r²SCAN+rVV10 gives Nb4O9Sr2Ta in P4/mmm, no. 123 a calculated electronic band gap of 0.00 eV.
In the lab, GeO2 (rutile, P42/mnm) shows a band gap of 4.68 eV (10 K, optical absorption). r²SCAN+U predicts that GeO2 in P-31m, no. 162 has a calculated electronic band gap of 1.98 eV.
HSE06+D3 gives In2SbP in I-42d a calculated electronic band gap of 0.99 eV.
DD-r²SCANH with spin-orbit coupling predicts that PtSSn in P213, no. 198 has a calculated electronic band gap of 1.05 eV.
hybrid DFT (HSE06) gives BaO6Sr5 in C2/m, no. 12 a calculated electronic band gap of 4.44 eV.
hybrid DFT (HSE06) gives Li2BaI4 in I-42d a calculated electronic band gap of 4.80 eV.
DFT (r2SCAN) predicts that Hf2N3Y2 in R-3m, no. 166 has a calculated electronic band gap of 0.00 eV.
hybrid DFT (HSE06) gives double perovskite Ba2CaMoO6 a calculated electronic band gap of 3.46 eV.
r²SCANh gives Ba6Mo3O14 in P3, no. 143 a calculated electronic band gap of 1.13 eV.
DFT (r2SCAN) predicts that LaP2Rh2 in P4/nmm, no. 129 has a calculated electronic band gap of 0.00 eV.
hybrid DFT (HSE06) predicts that BC4CuN4 in P-43m, no. 215 has a calculated electronic band gap of 4.78 eV.
DFT (r2SCAN) predicts that Ba12Ir2Au5 in Pm has a calculated electronic band gap of 0.00 eV.
DFT (r2SCAN) gives spinel CdO4Rh2 a calculated electronic band gap of 1.25 eV.
hybrid DFT (HSE06) predicts that BiCa2O6V in Cmc21, no. 36 has a calculated electronic band gap of 4.20 eV.
HSE06+D3 gives AgCuMgSiTe4 in I-4, no. 82 a calculated electronic band gap of 1.64 eV.
DFT (r2SCAN) gives Ta3Te2 in R32, no. 155 a calculated electronic band gap of 0.00 eV.
DFT (r2SCAN) gives alpha-MnNaO2 a calculated electronic band gap of 1.94 eV.
Experiment gives O4ScV (I41/amd) an optical gap of 3.49 eV (77 K, lowest band of the luminescence excitation spectrum). hybrid DFT (HSE06) predicts that scheelite-type O4ScV in I41/a, no. 88 has a calculated electronic band gap of 3.98 eV.
r²SCAN+rVV10 predicts that InNd3S6 in Pnnm, no. 58 (remark: 4f levels left out) has a calculated electronic band gap of 1.20 eV.
DD-r²SCANH with spin-orbit coupling predicts that In3GaO6 in R-3 has a calculated electronic band gap of 4.05 eV.
hybrid DFT (HSE06) predicts that Ag2HgS2Se2Si in C2, no. 5 has a calculated electronic band gap of 1.22 eV.
In experiments on GeMgP2 (sphalerite, F-43m), the band gap is 2.0 eV. DD-r²SCANH with spin-orbit coupling predicts that chalcopyrite GeMgP2 has a calculated electronic band gap of 2.28 eV.
hybrid DFT (HSE06) predicts that C2PtRb2 in P-3m1, no. 164 has a calculated electronic band gap of 1.82 eV.
hybrid DFT (HSE06) predicts that Ba2CrNbO6 in P63/mmc, no. 194 has a calculated electronic band gap of 3.19 eV.